First-principles data

Compound & Symmetry & Case & Functional & Remark & Result & experimental value \\
\hline
BiInSe3 & Pnma & (001) surface, 13.5 Å film & GGA-PBEsol & - & specific surface energy 0.12 J/m² & - \\
Pt5S2Se6Te2 & P1 & - & rVV10 & - & density of states within about 0.4 eV of the Fermi energy 0.307 states/eV per atom & - \\
Hf3Pt2Ag3 & P-62m & - & r²SCAN & - & volume per atom 18.9 A^3/atom & - \\
Sr2Sb2O2S3 & C2/m & nitrogen replacing sulfur (10-fold site), 1 in 9 & TPSS & - & computed max. energy gap near EF 0.843 eV; computed energy separation between the highest filled and lowest empty states 0.000 eV & undoped Sr2Sb2O2S3 (P21/c): band gap 2.44 eV (powder, diffuse reflectance) \\
BaSrO2 & P4/mmm & - & MACE-MPA-0+D3(BJ) (machine-learned potential) & - & volume per atom 19.3 A^3/atom & - \\
Ru5Pt & P-6m2 & - & GGA-PBEsol & - & enthalpy of formation 0.01 eV per atom & - \\
PdCuAl2 & Fm-3m & Au substituting for Pd, 1 in 8 & rMS-RPBEl & doubtful: it includes the strain energy of another functional's geometry & substitutional energy 1.18 eV & - \\
CaSn2Te3 & Immm & (001) surface, 13.4 Å film & r²SCAN & - & ionization energy 4.86 eV & - \\
Fe2CoGe & F-43m & - & r2SCAN-L & - & density of states within about 0.4 eV of the Fermi energy 0.540 states/eV per atom; spin polarization near EF 6.05 %; maximum atom-resolved spin moment 2.661 μB & - \\
stannite Cu2ZnGeSe4 & I-42m & Ta substituting for Cu, 1 in 8 & r²SCAN & - & substitutional energy 1.85 eV & - \\
Mg3In2Ga & Cmmm & - & HSEsol & - & computed band gap 0.00 eV & - \\
HfZr2TiN4 & P4mm & - & GGA-PBEsol & - & volume per atom 11.2 A^3/atom & - \\